1. Sr2Pd5Cd5 (space group P-6m2), +2.4% biaxial strain in the (0001) plane: PET-OMAD-S (machine-learned potential) energy relative to the unstrained cell 8.513 meV/atom, mean in-plane stress, positive in tension 2.600 GPa
2. FePtNi (space group P3m1): SCAN theoretical band gap 0.00 eV
3. FeZr6TeS (space group No. 174): LDA (remark: doubtful: it includes the strain energy of another functional's geometry) formation energy -0.76 eV per atom
4. barium lanthanum niobium oxide (Ba2LaNbO6) (space group No. 12): MACE-MPA-0 (machine-learned potential) volume 16.7 Å³ per atom; vs observed: volume = 15.61 Å³/atom (300 K, diffraction)
5. Te-I: PBE volume 35.0 Å³ per atom; vs observed: volume = 33.94 Å³/atom (diffraction)
6. SnPbSTe (space group No. 59), [001] axis strained uniaxially by +2.4%: PBE lattice constant a 4.308 Å, lattice constant b 6.244 Å, lattice constant c 8.983 Å, density 6.673 g/cm³, mean distance to the nearest neighbour 2.995 Å, shortest distance from S to its first shell of neighbours 2.860 Å
7. copper zinc tin sulfide (Cu2ZnSnS4) (space group No. 82): PBE+D3 volume 19.8 Å³ per atom; vs observed: volume = 20.02 Å³/atom (293 K, diffraction)
8. cubic ZrSrO3 (space group No. 221): PBE electron effective mass 0.51 electron masses